Bi₃Se₄ in R3̄m, rhombohedral, +0.8% [11̄00] uniaxial strain by r²SCAN+rVV10 -> average volume per atom 29.1 Å^3/atom [observed: unstrained Bi3Se4 (R-3m): volume 29.67 Å³/atom (diffraction)]
LaGd₃O₆ in Pm, monoclinic by GGA-PBE -> average volume per atom 15.0 Å^3/atom
Ga₃AlN₄ in Pm, monoclinic, -1.5% biaxial strain parallel to (001) by GFN1-xTB (tight binding) -> average volume per atom 12.5 Å^3/atom
SnO₂ in Fddd, orthorhombic by GGA-PBEsol -> average volume per atom 22.9 Å^3/atom [observed: SnO2 (P42/mnm): volume 11.91 Å³/atom (diffraction)]